DFT results

NaHg2AlS4 (I-42m) by DFT (PBEsol) → atomic volume 23.8 A^3/atom
Ga2Se3 (Cmc21, orthorhombic) by DFT-LDA → atomic volume 22.5 A^3/atom [lab value: Ga2Se3 (Cc): volume 24.56 Å³/atom (diffraction)]
Ba3La (P4/mmm, tetragonal) by PET-MAD-S 1.6 (machine-learned potential) → atomic volume 53.9 A^3/atom
Cl3Cs2F2Zn (Amm2, orthorhombic) by MS-B86bl → atomic volume 30.9 A^3/atom
Ge4TaV (C2/m, monoclinic) by PET-MAD-S 1.6 (machine-learned potential) → atomic volume 15.2 A^3/atom
Lu3ScC2F4 (Cm) by HSE06+D3(BJ) → atomic volume 14.1 A^3/atom
O3RhSr (Imma, orthorhombic) by DFT (PBEsol) → atomic volume 11.9 A^3/atom
zinc-blende BiIn by HSE06 hybrid DFT → atomic volume 38.4 A^3/atom [lab value: BiIn (P4/nmm): volume 29.88 Å³/atom (diffraction)]
Mg2PdSc2 (I4/mmm, tetragonal) by DFT (PBEsol) → atomic volume 20.8 A^3/atom
Cd2MgTe3 (P3m1, trigonal) by r2SCAN meta-GGA → atomic volume 34.8 A^3/atom
Al7As2P5 (R3m, rhombohedral) by GFN1-xTB (tight binding) → atomic volume 21.5 A^3/atom
CsFH (C2/m, monoclinic), +0.75% uniaxial strain along [100] by r2SCAN meta-GGA → atomic volume 23.7 A^3/atom
La3YO (Pm-3m), at 0.5 GPa by HSE06 hybrid DFT → atomic volume 27.8 A^3/atom
NaCdP (F-43m) by PET-MAD-S 1.6 (machine-learned potential) → atomic volume 21.5 A^3/atom
MgO6Sc2Si (I4/m, tetragonal) by MACE-MPA-0 (machine-learned potential) → atomic volume 9.8 A^3/atom
IrPt (Pmmn, orthorhombic) by vdW-DF-cx → atomic volume 14.7 A^3/atom
Ag3Mg2Nb (P4/mmm, tetragonal) by HSE06 hybrid DFT → atomic volume 17.9 A^3/atom
Hf2InN (P63/mmc, hexagonal), +3% biaxial strain in the (11-20) plane by HSE06 hybrid DFT → atomic volume 17.5 A^3/atom
LaAlO3 (Imma) by PET-OMat-S (machine-learned potential) → atomic volume 11.1 A^3/atom [lab value: LaAlO3 (Pm-3m): volume 11.11 Å³/atom (diffraction)]
Be5Ti (P6/mmm, hexagonal) by r2SCAN meta-GGA → atomic volume 9.4 A^3/atom
AlRuSc2 (P4/mmm, tetragonal), at 1.5 GPa by DFT (PBEsol) → atomic volume 17.2 A^3/atom
SSe2Si2Te (Cm, monoclinic) by DFT-LDA (remark: doubtful: it relaxed to a cell whose proportions differ from the given one's by over 8%) → atomic volume 27.2 A^3/atom
LuIn2AuO6 (P-1) by MACE-MPA-0 (machine-learned potential) → atomic volume 13.0 A^3/atom
AlGaMnTi (I4/mmm, tetragonal) by DFT (PBEsol) → atomic volume 14.0 A^3/atom
AlGa2InSb4 (P-42m, tetragonal) by r2SCAN meta-GGA → atomic volume 30.5 A^3/atom
B2LaN2Sb2Y (P4mm, tetragonal) by revTPSS → atomic volume 18.2 A^3/atom
Al4BAs5 (R3m) by PET-OMAD-S (machine-learned potential) → atomic volume 21.1 A^3/atom
Zr2S (P-3m1) by vdW-DF-cx → atomic volume 19.9 A^3/atom
Hf3CN2 (P-3m1) by r2SCAN meta-GGA → atomic volume 11.9 A^3/atom
AgBaCa2 (P4/mmm, tetragonal) by DFT-LDA → atomic volume 32.0 A^3/atom
HfTa2CN2 (Immm) by PET-OMat-S (machine-learned potential) → atomic volume 11.3 A^3/atom
Cu2O3Si (Cmc21, orthorhombic) by PET-MAD-S 1.6+D3(BJ) (machine-learned potential) → atomic volume 12.4 A^3/atom